Simulation summary

HfVW2 (space group F-43m) (lattice parameters set to NbVW2 values) was studied in rSCAN, where its D(E) averaged from about 0.2 eV below to about 0.2 eV above E_F equals 1.126 states/eV per atom and its ⟨v_F⟩ equals 5.033 10⁵ m/s.

Within DFT (PBEsol), Hf2Zr2Al3 (space group P6/mmm) is found to have a computed energy band gap of 0.00 eV.

Within PBEsol+DMFT, Na2MoBr6 (space group R-3) ([11-20] axis strained uniaxially by -3%) is found to have a maximum long-time d-shell magnetic moment in the paramagnetic phase of 1.926 Bohr magnetons and a largest instantaneous d-shell moment m_inst of 2.364 Bohr magnetons.

Ta4AlW5 (space group P4/mmm) (+0.5% biaxial strain in the (001) plane) was studied in r2SCAN meta-GGA, where its length of lattice vector a equals 3.294 angstrom, its unit-cell parameter c equals 15.32 angstrom, its D_calc equals 16.68 g cm⁻³, its ⟨d_NN⟩ equals 2.775 angstrom, its shortest W–X distance (X in the first shell) equals 2.692 angstrom and its maximum first-shell W–neighbour separation r_max equals 3.294 angstrom.

As measured, NaGaO2 (Pna21) has a volume of 13.12 Å³/atom (diffraction). Within DFT-LDA, NaGaO2 (space group R-3m) is found to have a cell volume per atom of 9.9 Å³ per atom.

Within TM, WMoIrRh (space group Pmmm) is found to have a cell volume per atom of 14.7 Å³ per atom.

Within DFT (PBEsol), K2H2S (space group I4/mmm) is found to have a cell volume per atom of 19.6 Å³ per atom.

PdAuNiIn (space group Pmmm) was studied in r2SCAN meta-GGA, where its formation enthalpy equals -0.26 eV atom⁻¹.

SrMgZn4 (space group P6/mmm) was studied in DFT (PBEsol), where its lowest optical-branch frequency at the BZ center (negative for an imaginary mode) equals 82.47 cm⁻¹, its e-ph resistivity at 300 K (I ∥ ab) equals 8.055 μΩ·cm, its phonon-limited electrical resistivity ρ_c at 300 K equals 62.79 μΩ·cm, its λ_ep equals 0.371 and its electronic mean free path at T = 300 K equals 11.29 nm.

Within DFT (PBEsol), LaYO3 (space group C2/m) (remark: doubtful: the cell and its end members may not have kept one structure) is found to have a La2O3–Y2O3 mixing energy (P-3m1 endmembers as reference) of 25.10 meV atom⁻¹.

Within DFT (PBEsol), FrAu3S2 (space group P-3m1) is found to have a second-order elastic constant C13 of 8.76 GPa, a second-order elastic constant C33 of 9.95 GPa, a second-order elastic constant C44 of 7.68 GPa, a Poisson's ratio (Hill) of 0.300, an isotropic aggregate V_P of 1.484 km s⁻¹ and a v_t (polycrystal) of 0.793 km s⁻¹.

CaRu2Zn2B (space group P4/mmm) was studied in DFT (PBEsol), where its lowest optical-branch frequency at the BZ center (negative for an imaginary mode) equals 92.20 cm⁻¹, its e-ph resistivity at 300 K (I ∥ ab) equals 46.06 μΩ·cm, its phonon-limited electrical resistivity ρ_c at 300 K equals 45.38 μΩ·cm, its λ_ep equals 0.583 and its electronic mean free path at T = 300 K equals 3.891 nm.

Experiment gives ZnMoO4 (P-1) a formation enthalpy of -1139.7 kJ/mol. ZnMoO4 (space group C2/c) was studied in DFT (PBEsol), where its formation enthalpy equals -1.79 eV atom⁻¹.

When AlAs (F-43m) is measured, the volume is 22.67 Å³/atom (diffraction). Within r2SCAN meta-GGA, AlAs is found to have a cell volume per atom of 22.9 Å³ per atom.

HfAu2 (space group I4/mmm) was studied in PET-OMat-S (machine-learned potential), where its formation enthalpy equals -0.61 eV atom⁻¹.

Sn4SSeTe2 (space group R-3m) (under an applied pressure of 3 GPa) was studied in DFT (PBEsol), where its cell volume per atom equals 26.4 Å³ per atom.

LaAgCdSb2 (space group P3m1) was studied in r2SCAN meta-GGA, where its computed energy band gap equals 0.50 eV.

Within HSE06 hybrid DFT, BaSrCdF6 (space group Imm2) is found to have a computed minimum direct band gap of 6.968 eV.

Within r2SCAN meta-GGA, BeAl2Te3Se (space group P1) (remark: doubtful) is found to have a directionally averaged hole effective mass (harmonic mean) of 0.539 m₀.

IrGe (space group Pnma) (lattice parameters set to IrSi values) was studied in r2SCAN meta-GGA, where its D(E) averaged from about 0.2 eV below to about 0.2 eV above E_F equals 0.414 states/eV per atom.

Within r2SCAN meta-GGA, Zr3CuZn2 (space group P4/mmm) (remark: without LO-TO splitting) is found to have a highest optical phonon frequency at Γ of 191 cm⁻¹.

MgCd3S2Se2 (space group R3m) was studied in r²SCAN+rVV10, where its computed minimum direct band gap equals 1.361 eV.

Within r²SCAN+SOC, LaHg3Al (space group I4mm) is found to have a D(E) averaged from about 0.2 eV below to about 0.2 eV above E_F of 0.404 states/eV per atom.

CoRu3Pd4Si4 (space group I-42m) was studied in BEEF-vdW, where its total magnetic moment per atom equals 0.17 μ_B/atom.

Within HISS, Hf3TaPd2Sb6 (space group Fmm2) is found to have a computed energy band gap of 0.00 eV.

MgCu2SiSeTe3 (space group Cm) (biaxially strained by +1.5% in the (001) plane) was studied in BLYP, where its computed minimum direct band gap equals 0.285 eV.

Within r2SCAN meta-GGA, SrNiZn2 (space group R3m) is found to have a formation enthalpy of -0.23 eV atom⁻¹.

SnGe3S8 (space group P1) was studied in PBEsol+D3(BJ), where its SnS2–GeS2 mixing energy (Pna21 endmembers as reference) equals -0.719 meV atom⁻¹.

Within r2SCAN meta-GGA, NiAs-type IrSb (+3.6% strain along [1-100], no Poisson relaxation) is found to have a computed energy band gap of 0.00 eV.

Y2Zn3Al (space group Cm) was studied in DFT-LDA, where its D(E) averaged from about 0.2 eV below to about 0.2 eV above E_F equals 0.584 states/eV per atom.

CsK3H4 (space group I4/mmm) was studied in r2SCAN meta-GGA, where its formation enthalpy equals -0.26 eV atom⁻¹.

Within DFT-LDA, Mn5Ga (space group Cmmm) is found to have a total magnetic moment per atom of 0.55 μ_B/atom.